Crystal & Case & lab value & Theory & Remark & Highest phonon wavenumber at q = 0 (without LO–TO splitting) [cm⁻¹] \\
\hline
zinc-blende ZnS & (001) in-plane biaxial strain of +3%, no out-of-plane cell relaxation & unstrained ZnS (F-43m): highest zone-centre phonon 277 cm⁻¹ (Raman scattering at room temperature) & BLYP & without LO-TO splitting & 217 \\